DFT results

Pt11Ge6 (P-4m2) by r2SCAN → bulk modulus B 180 GPa
Ge2TeSe (P63mc) by r²SCAN+rVV10 → bulk modulus B 31 GPa; vs experimental value: Ge2TeSe (alloy, R3m): bulk modulus 43 GPa (synchrotron powder XRD in a diamond anvil cell)